Computed values

| Crystal | Symmetry | System | Method | Volume [Å³ per atom] | measured |
|---|---|---|---|---|---|
| V2In | I4/mmm, #139 | +1.5% [001] uniaxial strain | DFT (PBEsol) | 16 | - |
| PbSnTe2 | R-3m, #166 | - | DFT-LDA | 31 | - |
| Ti2GaN | R-3m, #166 | - | HISS | 13 | - |
| Hg5SSeTe3 | R3m, #160 | -2% [0001] uniaxial strain | r2SCAN meta-GGA | 32 | - |
| SnBi2Se2Te2 | R3m | +0.8% biaxial strain in the (0001) plane | optB86b-vdW | 31 | - |
| KLaTi2O6 | Imm2, #44 | - | DFT (PBEsol) | 12 | - |
| alpha-BeO | - | (11-20) biaxial strain, ε = +1.5% | PET-MAD-S 1.6+D3(BJ) (machine-learned potential) | 7 | unstrained BeO (P63mc): volume = 6.90 Å³/atom (diffraction) |
| CdInAlSe4 | I-4, #82 | - | PET-OMat-S (machine-learned potential) | 29 | - |
| hexagonal ZnS | - | - | Stillinger-Weber (force field) | 20 | volume = 19.81 Å³/atom (diffraction) |
| Ca2H3Br | P-3m1, #164 | - | SOGGA | 14 | - |
| chalcopyrite AgAlS2 | I-42d, #122 | -2% [001] uniaxial strain | DFT (PBEsol) | 21 | unstrained AgAlS2 (I-42d): volume = 20.80 Å³/atom (diffraction) |
| HfAl2Si | Cmcm | - | HSE06 hybrid DFT | 16 | - |
| K3BP2 | C2/c, #15 | - | vdW-DF | 30 | volume = 29.20 Å³/atom (diffraction) |
| In7As2Sb5 | R3m, #160 | +1.5% [11-20] uniaxial strain | DFT (PBEsol) | 33 | - |
| Li2CdSiSe2Te2 | C2, #5 | - | DFT (PBEsol) | 26 | - |
| Cs2KAlCl6 | Fm-3m, #225 | - | DFT (PBEsol) | 29 | - |
| Sr4SeTe3 | Cmmm, #65 | - | PET-OMat-S (machine-learned potential) | 36 | - |
| CdTe | P42/mnm, #136 | - | DFT (PBEsol) | 36 | CdTe (F-43m): volume = 34.01 Å³/atom (diffraction) |
| LaPtCu4 | F-43m | - | HSE06 hybrid DFT | 16 | - |
| Ag2Zr2Zn | I4/mmm, #139 | - | PET-MAD-S 1.6 (machine-learned potential) | 19 | - |
| MgV2Ga4 | I4/mmm, #139 | - | r2SCAN meta-GGA | 15 | - |
| Be5Se2Te3 | I-4m2, #119 | - | sX-LDA | 19 | - |
| BeSnPAs | I212121, #24 | - | HSE06 hybrid DFT | 21 | - |
| KHS | P21/m | -2.4% biaxial strain in the (001) plane | DFT (PBEsol) | 21 | - |